DFT results

## LiMgN (space group Pnma), (001) surface, 10.0 Å film
GLLB-SC results
calculated lowest direct bandgap: 1.746 eV
observed: bulk LiMgN (alloy, Fm-3m): band gap = 3.3 eV

## C2HfSi, (11-20)-oriented slab, slab thickness of about 10 Å, indexed in the ordered cell, Hf atoms nearest the surface replaced with Ti
DFT (r2SCAN) results
calculated lowest direct bandgap: 1.017 eV

## 1T-SnSe2 (space group P-3m1), sheet, 1 layer
HSE06@PBE results
calculated lowest direct bandgap: 1.756 eV
observed: bulk SnSe2 (CdI2 type, P-3m1): smallest direct gap = 1.62 eV (single crystal, 300 K, forbidden direct transitions, optical absorption edge)

## O3-NaScO2 (space group R-3m), (11-20) surface, 7.9 Å film
DFT-PBEsol results
calculated lowest direct bandgap: 2.939 eV

## KNaTe (potassium sodium telluride) (space group Pnma, no. 62), (001) face, 13.9 Å thick
HSE06@PBE results
calculated lowest direct bandgap: 2.535 eV

## SnSi5 (space group Imm2), (010) surface, 11.9 Å film, hydrogen-capped
WC results
calculated lowest direct bandgap: 0.592 eV

## ordered GaTe0.5Se0.5 (space group R3m, no. 160), atomically thin sheet, 3L
PBE0@PBE results
calculated lowest direct bandgap: 1.785 eV
observed: GaTe0.5Se0.5 (alloy, monoclinic, C2/m): band gap = 1.8 eV (nanostructure, photoluminescence)

## alpha-molybdenum trioxide, atomically thin sheet, 2L
HSE06@PBE results
calculated lowest direct bandgap: 4.177 eV
observed: MoO3 (orthorhombic alpha-MoO3, Pnma): smallest direct gap = 3.2 eV (nanostructure, diffuse reflectance spectroscopy)

## Al2As2InP (space group Imm2, no. 44), (100) face, 4.1 Å thick
hybrid DFT (HSE06) results
calculated lowest direct bandgap: 2.734 eV

## BaN2Si (space group Cmce, no. 64), (001) face, 11.3 Å thick
HSE06@PBE results
calculated lowest direct bandgap: 3.187 eV
observed: bulk BaN2Si (Cmce): optical gap = 4.1 eV (roughly, at an unstated temperature)

## CdPTe3 (space group R-3), sheet, 1 layer
HSE06@PBE results
calculated lowest direct bandgap: 1.410 eV

## Sb2S3 (space group R-3m), sheet, 2 layers
PBE+D3 results
calculated lowest direct bandgap: 0.555 eV
observed: bulk Sb2S3 (Pnma): smallest direct gap = 1.72 eV (single crystal, optical absorption)

## SrCaSi (strontium calcium silicide) (space group Pnma, no. 62)
DFT-PBE results
calculated lowest direct bandgap: 0.404 eV

## MgCdZn3Se5 (magnesium cadmium zinc selenide) (space group Imm2, no. 44), (100) face, 6.1 Å thick
HSEsol results
calculated lowest direct bandgap: 2.628 eV

## CdCl2-type cadmium bromide, atomically thin sheet, 1 monolayer
PBE+D3 results
calculated lowest direct bandgap: 3.254 eV
observed: bulk CdBr2 (R-3m): band gap = 4.5 eV

## GaAl5N6 (gallium aluminum nitride) (space group P31m, no. 157)
WC results
calculated lowest direct bandgap: 3.844 eV